How well do first-principles methods describe NaHg (Cmcm)?

Formation energy. Calculations give -0.256 eV/atom with PET-OMat-S (machine-learned potential), -0.25 eV/atom with DFT (PBEsol), -0.267 eV/atom with r2SCAN meta-GGA, -0.257 eV/atom with DFT (PBE) and -0.245 eV/atom with PET-OMAD-S (machine-learned potential). Measurements give -47.3 kJ/mol, or -0.245 eV/atom (formation enthalpy, powder, 291 K, calorimetry), -43 kJ/mol, or -0.223 eV/atom (formation enthalpy, 298 K) and -45.2 kJ/mol, or -0.234 eV/atom (formation enthalpy, 298 K).

Volume. Calculations give 24.56 Å³/atom with PET-OMAD-S (machine-learned potential), 24.65 Å³/atom with DFT (PBEsol), 26.62 Å³/atom with DFT (PBE), 26.56 Å³/atom with PET-OMat-S (machine-learned potential) and 25.05 Å³/atom with r2SCAN meta-GGA. Experiment gives 25.26 Å³/atom (diffraction).